GaSe (dopant: Cd, doping density: 10^16.6/cm³, growth: 740 °C at anion share 1); VASP (PBEsol); log₁₀ of the hole density in cm⁻³ 16.48; compensating charge density (log10 of the value in cm⁻³) 15.91; dopant supersaturation -0.276 eV
U2HgO7 in C2/m, No. 12, (10-1)-oriented surface; r2SCAN+rVV10; specific surface energy 0.94 J/m²
AlOCl in Pmmn; HSE06 hybrid DFT; theoretical band gap 7.42 eV
hole in zircon HfSiO4; VASP (tuned hybrid, single points); self-trapping energy 0.451 eV; polaron hopping barrier 0.295 eV
OsSrSi in P4/nmm, No. 129; GGA-PBE; ρ 6.90 g/cm³; decomposition energy ΔEd (compound minus competing phases) -79 meV atom⁻¹; cohesive energy of the solid 5.25 eV per atom; DOS at EF 0.44 per eV per atom
germanium-doped GaAs with a dopant concentration of 2×10¹³ cm⁻³ under an applied strain of +0.48%; effective-mass theory with HSE06 parameters and dopant level, in ionisation statistics; temperature of free-carrier freeze-out 37.5 K
ScTbCl6 in R-3, No. 148, (01-12)-oriented surface; r2SCAN+rVV10; CO adsorption energy E_ads from the exchange-correlation functional used in this trial -0.73 eV
WS2Cl2 in C2/m, No. 12; r2SCAN+rVV10; theoretical band gap 1.10 eV
Hg4In3Ga5S16 in I-4; r2SCAN meta-GGA; E_form -0.65 eV per atom
SrAcH5 in I41md; r2SCAN meta-GGA; average volume per atom 14.1 Å^3/atom
GaAs, doped with 10^18.4 cm⁻³ Zn, grown at 400 °C with anion share 0.6; VASP (PBEsol); log₁₀ of the hole density in cm⁻³ 18.40; acceptor ionisation energy 0.0212 eV; common logarithm of the solubility per cubic centimeter 20.26; dopant supersaturation -0.551 eV
Zr4In3N3 in P-6m2, No. 187, no spin; r2SCAN meta-GGA; E_form -1.17 eV per atom
rock-salt ZrN in Fm-3m; r2SCAN meta-GGA; magnetic moment per atom 0.00 μ_B/atom
WC on 3 nm HfO2 and 0.5 nm SiO2, cap plane with 2 Y, contact plane with 2 Ta; Tsu-Esaki tunnelling with the PBEsol/HSE06 barrier and PBEsol band mass; log10 of the gate leakage current density -10.1 A/cm²
CuYSe2 in P2_1/c, No. 14; r2SCAN meta-GGA; average volume per atom 21.1 Å^3/atom
VO5N in P2_1/m, No. 11; r2SCAN+rVV10; E_form -1.35 eV per atom
WSe2, doped with 10^20.7 cm⁻³ Nb, grown at 900 °C with anion share 0.5; VASP (PBEsol with hybrid band edges) (remark: in holes, at the solubility limit); base-10 logarithm of the doping limit per cm³ 20.69
PtTe2 in Pbca, No. 61; r2SCAN+D4; magnetic moment per atom 0.00 μ_B/atom
wurtzite LaN in P6_3mc, No. 186; r2SCAN+rVV10; E_form -1.54 eV per atom [measured: LaN (NaCl type, Fm-3m): formation enthalpy -1.56 eV/atom]
Pa4Ce in P4/nmm, No. 129; r2SCAN meta-GGA; average volume per atom 24.6 Å^3/atom
CdI2-type TiTe2; rev-vdW-DF2; average volume per atom 26.5 Å^3/atom [measured: volume 26.76 Å³/atom (diffraction)]
Y3O4Br in Cmcm, No. 63; r2SCAN meta-GGA; depth of the hole polaron level 1.56 eV; hole self-trapping energy 0.57 eV
Be2CuNi in Fm-3m, No. 225; GGA-PBE; ρ 6.23 g/cm³; decomposition energy ΔEd (compound minus competing phases) 21 meV atom⁻¹; cohesive energy of the solid 4.20 eV per atom; DOS at EF 0.38 per eV per atom
4H-SiC, doped with 10^19.4 cm⁻³ Al, grown at 1800 °C with anion share 1 and 10^−1 bar of hydrogen, annealed at 1200 °C; HSE06 with charged-cell correction (remark: hydrogen from H2 or its compound with the anion, whichever gives it the lower chemical potential); acceptor ionisation energy 0.213 eV
GaAs–GaP alloy (50% GaP) doped with Be to 10^18.55 cm⁻³, grown at 800 °C, anion share 0.57 and a hydrogen partial pressure of 10^−1 bar, with a post-growth anneal at 550 °C; our DFT code (r2SCAN); log₁₀ of the hole density in cm⁻³ 18.55; acceptor ionisation energy 0.0297 eV; compensating charge density (log10 of the value in cm⁻³) 12.05; dopant supersaturation -0.787 eV
Tl2O in R-3m; r2SCAN+rVV10; average volume per atom 22.6 Å^3/atom
PtLu in Cmcm, No. 63, (010)-oriented surface; r2SCAN meta-GGA; r2SCAN molecular adsorption energy of CH4 -0.13 eV
PrCuSi in P63/mmc, (10-13) surface; r2SCAN meta-GGA; specific surface energy 1.35 J/m²
In2Th3Po3 in P4/mmm, No. 123; r2SCAN meta-GGA; E_form -0.73 eV per atom
normal spinel Al2MgO4; r2SCAN meta-GGA; ρ 3.58 g/cm³; decomposition energy ΔEd (compound minus competing phases) -41 meV atom⁻¹; cohesive energy of the solid 6.15 eV per atom [measured: density 3.583 g/cm³ (spinel, 299 K, X-ray diffraction), cohesive energy 6.101 eV per atom]
NV⁻ in diamond with side Ge+Ge+Ge at (+2, +2, +2)% strain; VASP (PBE, k-mesh); ZPL energy 1.752 eV; total Huang–Rhys factor S 6.00
half-Heusler IrTaGe; r2SCAN+rVV10; E_form -0.68 eV per atom